Sr2GeO4 (space group Pna21, No. 33)
functional: r²SCAN
ΔHf: -2.73 eV per atom

LiPbAs (space group P63mc, No. 186)
functional: r²SCAN
ΔHf: -0.35 eV per atom

Cs2TlSb3O6 (space group C2, No. 5)
functional: HSE
calculated VBM–CBM gap: 3.06 eV

Sn3TeSe5 (space group P31m, No. 157)
functional: r2SCAN+rVV10
exfoliation energy: 16.8 meV/Å²

Ta2RuPd2 (space group Immm, No. 71)
functional: GGA-PBE
current spin polarization P (majority minus minority): 0.0 %

ordered Ba0.5Sr0.5 (space group P-6m2, No. 187)
functional: GGA-PBEsol
density: 3.40 g/cm3
Fermi-level density of states: 1.41 per eV per atom

CdI2-type RhTe2
functional: r2SCAN+rVV10
atomic volume: 24.1 Å3/atom
experiment: RhTe2 (Pa-3): volume 22.27 Å³/atom (diffraction)

Ba2H3Cl (space group P-3m1)
functional: r2SCAN+rVV10
ΔHf: -1.29 eV per atom

LiH2AsO4 (space group Ama2, No. 40)
functional: r2SCAN+rVV10
atomic volume: 9.7 Å3/atom
experiment: LiH2AsO4 (Pna21): volume 11.31 Å³/atom (diffraction)

SbPS4 (space group C2, No. 5)
functional: r2SCAN+D4
ΔHf: -0.25 eV per atom

Pd4HgIn3 (space group P4/mmm), wavelength: 800, thickness: 10
functional: GGA-PBEsol
chroma C*: 7
fraction of incident solar radiation absorbed by a flat surface: 31 %
T_vis (10 nm film): 47 %
width of the energy window where the principal components of Re ε differ in sign: 0.00 eV

LiMg2Ga3 (space group Cmmm)
functional: r²SCAN
magnetization M: 0.00 μB per atom

Cs2PaF7 (space group C2/c, No. 15)
functional: r²SCAN
magnetization M: 0.00 μB per atom

KCu4Se3 (space group P4/mmm, No. 123)
functional: r²SCAN
electron-phonon resistivity at room temperature along the direction of highest conductivity: 62.49 micro-ohm cm

ZrTl (space group P4/mmm, No. 123)
functional: r²SCAN
ΔHf: -0.16 eV per atom

Ca2Zr2S5 (space group P-3m1, No. 164), wavelength: 633, thickness: 10
functional: PBE, for the best-conducting or the mean polarisation
first plasmon energy Ep (best-conducting or mean polarisation): 11.43 eV